First-principles data

Formula, Space group, Case, Theory, Remark, Result, measured
Fe3 Mn3 Sn2, P-6m2, -1.5% isotropic strain within the (0001) plane, PBE, -, average DOS within approximately ±0.2 eV of the Fermi level 0.905 states/eV per atom; spin polarization ratio near the Fermi energy 11.12 %; largest atomic spin magnetic moment 2.017 μ_B; strain energy E_s 5.333 meV atom⁻¹; avg. in-plane stress (+ = tension) -4.304 GPa, -
ordered CuIn0.75Al0.25O2, P2/m, -, SCAN, -, m_e* 0.51 m₀, -
AgSbSe2, P4/mmm, -, PBE, -, formation energy from the elements -0.12 eV per atom, "AgSbSe2 (Fm-3m): formation enthalpy -0.236 eV/atom (298 K, EMF)"
ordered In0.25Ga0.75P, R3m, uniaxial strain ε = -2.4% along [1-100], PET-OMat-S (machine-learned potential), -, cell volume per atom 21.9 Å³ per atom, -
C1 N1 Nb1 Ta1, P3m1, -1.2% isotropic strain within the (10-10) plane, revPBE, -, average DOS within approximately ±0.2 eV of the Fermi level 0.650 states/eV per atom; mean Fermi velocity ⟨v_F⟩ 3.659 10⁵ m/s; strain energy E_s 2.962 meV atom⁻¹; avg. in-plane stress (+ = tension) -2.542 GPa, -
Li3Cl2Br, P-6m2, -, PBE+D3(BJ), -, cell volume per atom 17.5 Å³ per atom, -
half-Heusler ScNiSb, -, -, PBEsol, -, bulk elastic modulus 116 GPa, -
SrPbTi2O6, P4/mmm, -1% biaxial strain in the (001) plane, LDA, -, computed min. direct gap 1.974 eV, -
ordered In0.75Ga0.25P, P-43m, -1.2% isotropic strain within the (111) plane, SevenNet-l3i5 (machine-learned potential), -, strain energy E_s 3.017 meV atom⁻¹; avg. in-plane stress (+ = tension) -1.622 GPa, -
Mo4Te3, R-3m, -, PBE, -, computed E_g 0.00 eV, -
ordered In0.5Al0.5P0.5As0.5, P3m1, uniaxial strain ε = +1.5% along [11-20], GFN1-xTB (tight binding), -, cell volume per atom 23.4 Å³ per atom, -
Mn1 Se1, Fm-3m, -, SevenNet-0 (machine-learned potential), -, cell volume per atom 20.0 Å³ per atom, Mn1 Se1 (P63mc): volume 24.70 Å³/atom (diffraction)
TiO2 (anatase), -, uniaxial strain ε = -2.25% along [001], GFN1-xTB (tight binding), -, lowest optical-branch frequency at the BZ center (negative for an imaginary mode) 44.23 cm-1, -
ordered PbSe0.5Te0.5, R3m, -, HSE06, -, computed E_g 0.87 eV, "PbSe0.5Te0.5 (alloy, Fm-3m): band gap 0.3 eV (300 K, optical gap)"
ordered Zr0.5Ti0.5VO4, C222, uniaxial strain ε = -1% along [100], PET-OMat-S (machine-learned potential), -, cell volume per atom 12.3 Å³ per atom, -
H3TeCCl3, P2_1/c, uniaxial strain ε = +1% along [010], r2SCAN+D3(BJ), -, "strain energy E_s 0.036 meV atom⁻¹; uniaxial stress (+ tensile, − compressive) 0.070 GPa", -
Mg1 Mn6 Sn6, P6/mmm, opposite spins on successive (10-11) layers, PBEsol, -, net magnetic moment μ 0.00 μ_B/atom, -
Ni1 P2 W1, P-3m1, -, PET-OMat-S (machine-learned potential), -, cell volume per atom 13.7 Å³ per atom, -
Co6 Ge4 Hf1 Si2, P-6m2, -, MACE-MPA-0 (machine-learned potential), -, "elastic stiffness coefficient c44 75.24 GPa; isotropic Poisson ratio (VRH) 0.282; speed of sound (longitudinal, polycrystalline) 5.942 km s⁻¹; isotropic aggregate V_S 3.272 km s⁻¹; θ_D^el 462.9 K", -
H3 Ru1, R-3c, at 4 GPa, PBE, -, ΔV/V -4.615 %, -
Mg2CdWTe6, Imm2, -, PBEsol, -, cell volume per atom 36.5 Å³ per atom, -
C2 Ti1 V1, Pmmm, -, PET-MAD-S 1.6 (machine-learned potential), without LO-TO splitting, highest Γ-point phonon frequency 630 cm-1, -
ordered Hf0.25Zr0.75N, C2/m, uniaxial strain ε = -2.4% along [100], vdW-DF-cx, -, average DOS within approximately ±0.4 eV of the Fermi level 0.293 states/eV per atom, -
MgZn3O4, P3m1, -1.2% biaxial strain in the (0001) plane, PBE, -, cell length a 3.253 Å; length of lattice vector c 10.64 Å; volumetric mass density 4.844 g/cc; avg. NN distance r_NN 1.989 Å; shortest Mg–neighbor distance in the first coordination shell 1.973 Å; maximum distance from Mg to its first-shell neighbors 1.993 Å, -